Simulation summary

formula & symmetry & system & method & remark & result & measured \\
\hline
Sn$_{7}$Se$_{6}$Te & C2/m, No. 12 & - & LDA & without LO-TO splitting & ω$_{max}$(Γ) 150 cm^-1 & - \\
ordered Ge$_{0.5}$Si$_{0.5}$O$_{2}$ & P$\bar{4}$2$_{1}$m, No. 113 & - & HSE06@PBE & - & theoretical direct band gap 4.958 eV & - \\
WMoO$_{5}$ & Amm2, No. 38 & +3.6% biaxial strain in the (001) plane & SevenNet-0 (machine-learned potential) & - & E$_{strain}$ 39.21 meV per atom; mean in-plane stress (negative in compression) 11.69 GPa & - \\
BeZnS2 & P3m1 & - & MACE-MPA-0 (machine-learned potential) & - & atomic volume 17.3 Å³ per atom & - \\
GeCrO$_{3}$ & P$\bar{1}$, No. 2 & - & PBE+U & - & enthalpy of formation -2.02 eV per atom & - \\
Pb$_{2}$Hg$_{3}$S$_{4}$Se & Imm2, No. 44 & - & PET-OMat-S (machine-learned potential) & - & enthalpy of formation -0.22 eV per atom & - \\
La2InAl2Sb & Imm2 & -1% biaxial strain in the (001) plane & PBE & - & atomic volume 26.9 Å³ per atom & - \\
CaF2-type NiSi$_{2}$ & - & - & PBEsol & without LO-TO splitting & ω$_{max}$(Γ) 330 cm^-1 & - \\
Hf$_{3}$ZrCN$_{3}$ & Pmm2, No. 25 & -3% biaxial strain in the (001) plane & LAK & - & theoretical bandgap energy 0.00 eV & - \\
Sc$_{3}$IrC$_{4}$ & Immm, No. 71 & - & r2SCAN & - & D(E) averaged from about 0.2 eV below to about 0.2 eV above E$_{F}$ 0.277 states/eV per atom & - \\
cubic AlLaO$_{3}$ & Pm$\bar{3}$m, No. 221 & +3% uniaxial strain along [110] & MACE-MPA-0+D3(BJ) (machine-learned potential) & - & atomic volume 11.1 Å³ per atom & unstrained AlLaO3 (Pm-3m): volume 11.08 Å³/atom (diffraction) \\
TaW$_{3}$Mo$_{3}$ & Cm, No. 8 & - & PBE & - & theoretical bandgap energy 0.00 eV & - \\
PtNi7Ge7Si & Cm & - & LDA & - & D(E) averaged from about 0.4 eV below to about 0.4 eV above E$_{F}$ 0.305 states/eV per atom & - \\
PbZr$_{3}$O$_{4}$F$_{6}$ & Fm$\bar{3}$m, No. 225 & - & PBEsol & - & atomic volume 11.6 Å³ per atom & - \\
beta-Si$_{3}$N$_{4}$ & - & +0.75% shear strain between [11-20] and [1-100] & SevenNet-0 (machine-learned potential) & - & E$_{strain}$ 0.201 meV per atom; τ 0.810 GPa & - \\
HfMoCN & P$\bar{6}$, No. 174 & at 8 GPa & PW91 & - & atomic volume 11.7 Å³ per atom & - \\